First-principles data

Ni₃Ge₂(0001) surface (R-3m), film 18.3 angstroms in thickness by HISS → calculated VBM–CBM gap 0.00 eV
Ni₆GeTe₂ (I4mm), phosphorus replacing tellurium (8-fold site), 1 out of 8 by PBEsol → mean density of states in a window of roughly ±0.4 eV centred on EF 0.609 states/eV per atom
TiMoC(110) surface (I4₁md), film 7.5 angstroms in thickness by r²SCAN+SOC → mean density of states in a window of roughly ±0.2 eV centred on EF 0.579 states/eV per atom
La₃Co₃Sb(0001) surface (P6₃/m), film 4.2 angstroms in thickness by HSE06 → largest local magnetic moment (spin contribution) 0.958 μ_B
ZrCo₄Au (F-43m), neutral vacant gold site, 24 atoms per supercell by PBEsol → mean density of states in a window of roughly ±0.4 eV centred on EF 1.274 states/eV per atom, spin polarization P close to the Fermi level -63.24 %, largest local magnetic moment (spin contribution) 1.412 μ_B
kesterite copper zinc germanium sulfide by HSE12 → calculated largest gap near EF 2.305 eV, calculated energy of the lowest unoccupied state relative to the highest occupied state 2.305 eV; vs measured: band gap 2.25 eV (single crystal, spectroscopic ellipsometry at room temperature)
LiZrCu₂Au₂ (Imm2) by MACE-MPA-0 (machine-learned potential) (remark: doubtful: the cell and its end members may not have kept one structure) → alloy formation enthalpy from the F-43m parent compounds LiZrCu₄ and LiZrAu₄ -77.95 meV/atom
Mn₂Ta₂O₇ (C2/m) by r²SCAN+rVV10 (remark: not the ground state) → largest local magnetic moment (spin contribution) 4.339 μ_B
ThSb, (110) film, about 11 Å thick, with Ce for the outermost Th by PBEsol → mean NN distance 3.236 angstrom, thickness t measured between outermost atomic centres 8.304 angstrom, distance from a substituted site to the nearest host atom in the film 3.179 angstrom
CdHg4STe4 (Imm2), (100) surface, 4.5 Å film by HSE06 → calculated VBM–CBM gap 2.13 eV
Au₃Sb₂, slab model of the (0001) surface, ca. 8 Å thick, outermost gold exchanged for platinum by v2-sregTM → mean density of states in a window of roughly ±0.2 eV centred on EF 0.550 states/eV per atom
Hf2Pt3Ni3 (P63/mmc), neutral Ni vacancy, 48-atom cell by r²SCAN+rVV10 → mean density of states in a window of roughly ±0.4 eV centred on EF 0.211 states/eV per atom
TiSn₄Se₁₀, neutral vacant selenium site (site 1 of 5) in a sheet, 30-atom host supercell, chemical potentials taken from the elemental phases by HSE06 (remark: doubtful: it includes the strain energy of another functional's geometry) → ΔEf 1.10 eV
In₅Ga₃Te₈ (I4/mmm) by PBEsol → mean density of states in a window of roughly ±0.4 eV centred on EF 0.398 states/eV per atom
K₂PtTe₂ (Immm) by MS-PBEl → volume 34.2 Å³ per atom
Ti₄SnSiN₂ (P-6m2), oxygen replacing nitrogen, 1 out of 8 by PBEsol+DMFT → maximum long-time d-shell magnetic moment in the paramagnetic phase 0.179 μ_B, maximum instantaneous local moment of a d shell 1.600 μ_B